rhombohedral CaCdO2 (R-3m) / HSE / calculated bandgap: 3.3 eV [lab value: Cd0.5Ca0.5O (alloy, Fm-3m): optical gap = 2.83 eV]
monoclinic O4PSc (P2/c) / SevenNet-l3i5+D3(BJ) (machine-learned potential) / formation energy per atom: -2.6 eV/atom
rhombohedral InSc2Se (R-3m) / GGA-PBEsol / K0: 76 GPa
tetragonal CdSeSnTe (P4mm) / r²SCAN / formation energy per atom: -0.4 eV/atom
tetragonal Al2CuNb (P4/mmm) / GGA-PBEsol / Debye temperature derived from elastic moduli: 529.5 K
orthorhombic HgMgTe2 (Pmn2_1), at 4 gigapascals / GGA-PBEsol (remark: doubtful: two programs disagree under PBEsol) / calculated bandgap: 0.8 eV
tetragonal AsCa4ClSe2 (I4/mmm), lattice fixed to that of Ca4AsS2Cl / HSE / calculated lowest direct bandgap: 2.087 eV
orthorhombic AgAl3Ti4 (Pmmm) / LDA / N(E) within ~0.2 eV of EF: 0.955 states/eV per atom
tetragonal BaCuGa (P4/nmm) / r²SCAN (remark: doubtful: it relaxed to a cell whose proportions differ from the given one's by over 8%) / N(E) within ~0.2 eV of EF: 0.804 states/eV per atom / free-carrier plasma energy averaged over all directions: 3.781 eV / ab-plane unscreened plasma frequency: 4.197 eV / Drude ħω_p (c-axis component): 2.770 eV / direction-averaged ρλ: 15.79 10⁻¹⁶ Ω m² / ρ0λ within the basal plane: 13.54 10⁻¹⁶ Ω m²
cubic Ca3Mg (Pm-3m) / WC / N(E) within ~0.2 eV of EF: 1.233 states/eV per atom
cubic AgMgPdY (F-43m) / OFR2 / volume per atom: 20 Å3/atom
ZrCo2P2 (P-3m1), +3% uniaxial strain along [11-20], other dimensions held / r²SCAN / calculated bandgap: 0.0 eV
tetragonal Au2CaGaGe (I4mm) / HSE / volume per atom: 21 Å3/atom
SnZr3SSe7 (P3m1) / revPBE0 / calculated bandgap: 1.7 eV
monoclinic GeSn7 (Cm), at 2 gigapascals / PET-OMat-S (machine-learned potential) / volume per atom: 33 Å3/atom
damiaoite (In2Pt), +0.75% [110] uniaxial strain / r²SCAN / volume per atom: 22 Å3/atom [lab value: unstrained In2Pt (Fm-3m): volume = 21.48 Å³/atom (diffraction)]